According to MACE-MPA-0 (machine-learned potential), a neutral Si vacancy (next to 4 Ge) in SnSi2CGe2 (Imm2) (30-atom cell, from the pure elements) (remark: doubtful: it relaxed to a cell whose proportions differ from the given one's by over 8%) has a defect formation energy of 0.24 eV.
According to PBEsol, a Ga substitutional on Al in hexagonal Ti4AlC2Sb (P-6m2) (1 in every 4 substituted) has a substitution energy E_sub of -0.25 eV.
At the rev-vdW-DF2 level, monoclinic NbZrS2Te2 (P2/m) shows a DOS within ~0.2 eV of EF of 0.533 states/eV per atom.
According to SevenNet-0 (machine-learned potential), β1-NiZn has a mean atomic volume of 12.1 Å³ per atom. Experiment gives it a volume of 12.19 Å³/atom (diffraction).
According to HSE06@PBE, the (0001) surface of β-Si3N4 (P63/m) (7.3 Å film) has an electron affinity of 3.34 eV. Measurements on Si3N4 (amorphous) find an electron affinity of 2 eV.
At the rev-vdW-DF2 level, monoclinic MnNiP2S6 (C2) shows a mean interlayer distance of 6.359 angstrom.
According to rev-vdW-DF2, a sheet of α-SnSe (2 ML) has an electron affinity of 3.71 eV. When SnSe (orthorhombic (GeS-type, Pnma)) is measured, the electron affinity is 4.03 eV ((100) face, photoemission plus optical absorption).
According to LDA, cubic TiCo3N (Pm-3m) has a total magnetic moment per atom of 0.37 Bohr magnetons per atom.
According to PBEsol, a (110) film of BeFeNiSi (~8 Å thick) (remark: doubtful) has an E_vac − EF of 5.13 eV.
According to MACE-MPA-0 (machine-learned potential), orthorhombic CuSn4 (Ccce) has a lowest q = 0 optical phonon frequency ν_opt (minus sign if imaginary) of 23.94 cm^-1.
At the PBEsol level, a sheet of Ti3GeS4Se4 (remark: doubtful: the cell and its end members may not have kept one structure) shows a ΔE_mix vs. isostructural 2D TiSSe and 2D GeSSe of 24.12 meV/atom.
According to PBE, tetragonal LaNi2Si2 (I4/mmm) has a DOS within ~0.2 eV of EF of 0.733 states/eV per atom.